First-principles data

compound & space group & case & functional & remark & result & experimental value \\
\hline
monoclinic Sr$_{3}$CaCd$_{4}$P$_{6}$ & Cm & - & GGA-PBEsol & - & formation energy per atom -0.73 eV per atom & - \\
tetragonal CaPt$_{2}$GaSi & P4/nmm & (100) slab, 6.2 Å slab & TM & doubtful: it includes the strain energy of another functional's geometry & γ$_{surf}$ 1.30 J m⁻² & - \\
monoclinic HfSnS$_{2}$Se$_{2}$ & C2/m & point defect In$_{\mathrm{Sn}}$ (next to 4 S and 2 Se), site fraction 1/4 & r2SCAN+rVV10 & doubtful: the moment doesn't fit the electron count, so bands are partly filled on this k-mesh & M$_{tot}$ per cell 0.779 μB; max. atomic spin moment m$_{s}$ 0.154 μB & - \\
orthorhombic Ta$_{5}$Pt & Cmmm & (010) slab, 20.2 Å slab & HSE & doubtful: it includes the strain energy of another functional's geometry & γ$_{surf}$ 3.17 J m⁻² & - \\
hexagonal TaIrRh & P6$_{3}$/mmc & point defect V$_{\mathrm{Rh}}^{×}$, 36-atom supercell, elemental reference states & HSE & doubtful: it includes the strain energy of another functional's geometry & formation energy 1.15 eV & - \\
hexagonal Mg$_{9}$Si$_{5}$ & P6$_{3}$/m & point defect Sb$_{\mathrm{Mg}}$ (11-fold site), site fraction 1/18 & LDA & doubtful: it includes the strain energy of another functional's geometry & substitution energy 1.23 eV & - \\
triclinic Cd$_{2}$Be$_{4}$Se$_{5}$S & P1 & - & HSE & - & formation energy per atom -0.85 eV per atom & - \\
CoCuInBi & Pmc21 & (010) surface, 16.4 Å film & r²SCAN & - & density of states N(E) averaged over approximately E$_{F}$ ± 0.2 eV 0.739 states/eV per atom & - \\
monoclinic InGa$_{3}$Al$_{2}$As$_{6}$ & C2 & (100) slab, 6.1 Å slab & GGA-PBEsol & - & IP 5.24 eV & - \\
orthorhombic InAlS$_{2}$Se & Cmc2$_{1}$ & freestanding sheet, number of layers: 2 & PBEsol+D3 & - & IP 6.56 eV & - \\
monoclinic Nb$_{3}$Ni$_{5}$Sb$_{5}$ & C2 & point defect Ni$_{\mathrm{Nb}}^{×}$ (site 2 of 2), supercell size: 26 atoms & PBEsol+SOC & doubtful & M$_{tot}$ per cell 0.928 μB & - \\
tetragonal LaCu$_{4}$P$_{3}$ & P4/mmm & point defect O$_{\mathrm{P}}$ (4-fold site), site fraction 1/12 & SevenNet-0 (machine-learned potential) & - & substitution energy -0.30 eV & - \\
L12 Ag$_{3}$In & - & - & vdW-DF3-opt2 & - & density of states N(E) averaged over approximately E$_{F}$ ± 0.4 eV 0.329 states/eV per atom & - \\
ScCoCuIn & F-43m & (110) surface, 6.6 Å film & N12 & - & work function φ 3.71 eV & - \\
HfZrTa$_{2}$Se$_{8}$ & - & point defect V$_{\mathrm{Se}}^{×}$ (next to 1 Ta and 2 Zr) in a sheet, supercell size: 36 atoms & r²SCAN & doubtful & work function φ 5.00 eV & - \\
HfZrGa2 & I41md & - & r²SCAN & - & lowest zone-center optical phonon frequency (negative if imaginary) 64.89 cm^-1 & - \\
rhombohedral KRhTe$_{2}$ & R$\bar{3}$m & point defect O$_{\mathrm{i}}^{×}$, 28-atom supercell, elemental reference states & HSE & doubtful: it includes the strain energy of another functional's geometry & formation energy -1.65 eV & - \\
Rb2ZnPo2 & Ibam & B substituting for Zn, 1 in 6 & r²SCAN & - & M$_{tot}$ per cell 1 μB; max. atomic spin moment m$_{s}$ 0.242 μB & - \\
monoclinic HgZn$_{4}$Se$_{3}$STe & Pm & - & PET-OMat-S+D3(BJ) (machine-learned potential) & - & formation energy per atom -0.51 eV per atom & - \\
rhombohedral RhNiCu$_{2}$ & R$\bar{3}$m & - & GGA-PBEsol & - & bulk modulus B$_{0}$ 211 GPa & - \\
tetragonal TiRhCu & I4mm & (110) slab, 8.9 Å slab & r²SCAN & - & γ$_{surf}$ 1.97 J m⁻² & - \\
Cr2NiB2 & Immm & (100) surface, 10.6 Å film & LDA & - & density of states N(E) averaged over approximately E$_{F}$ ± 0.2 eV 0.756 states/eV per atom & - \\
cubic NbMnCoGa & F$\bar{4}$3m & (110) slab, 4.2 Å slab & HISS & - & net spin moment 1.00 μB/atom & - \\
rhombohedral Bi$_{2}$S$_{2}$Te & R$\bar{3}$m & freestanding sheet, 1 layer thick & HSE06+D3 & - & CBM depth below vacuum 4.70 eV & - \\
KNa$_{2}$Sb & - & (110) thin film, t ≈ 8 Å, outermost Na atoms replaced with Li & N12 & - & CBM depth below vacuum 2.94 eV & - \\
CoAs2O6 & P-31m & - & HSE & not the ground state & a 4.773 Å; lattice parameter c 4.519 Å; crystal density 5.677 g/cm3; avg. NN distance r$_{NN}$ 1.858 Å; minimum atomic pair distance r$_{min}$ 1.822 Å & a = 4.777, c = 4.497 Å (neutron powder diffraction) \\
orthorhombic ZrSnTe$_{4}$ & Cmc2$_{1}$ & - & LDA & doubtful: the gap is so narrow that the bands may be crossed or inverted & calculated min. direct gap 0.151 eV & - \\
alpha2-Ti$_{3}$Al & - & point defect Zn$_{\mathrm{Ti}}$, site fraction 1/18 & r²SCAN & - & a 5.749 Å; lattice parameter c 4.617 Å; average of the 12 shortest interatomic distances from the doping site 2.850 Å; relative change in volume per atom -0.681 % & - \\
orthorhombic Co$_{6}$Ni$_{3}$Cu & Amm2 & (010) slab, 12.3 Å slab & r²SCAN & - & work function φ 4.50 eV & - \\
tetragonal CdHgGeSe$_{4}$ & I$\bar{4}$ & point defect V$_{\mathrm{Hg}}^{×}$, 35-atom supercell, elemental reference states & HSE & doubtful: it includes the strain energy of another functional's geometry & formation energy 2.51 eV & - \\
FeCo2Ge2 & Pmma & Rh substituting for Co (11-fold site), 1 in 12 & r²SCAN & - & a 4.991 Å; length of lattice vector b 3.810 Å; lattice parameter c 6.770 Å; average of the 11 shortest interatomic distances from the doping site 2.571 Å; relative change in volume per atom 1.593 % & - \\
orthorhombic AgCu$_{2}$AuSn$_{2}$ & Cmcm & - & GGA-PBEsol & - & bulk modulus B$_{0}$ 100 GPa & - \\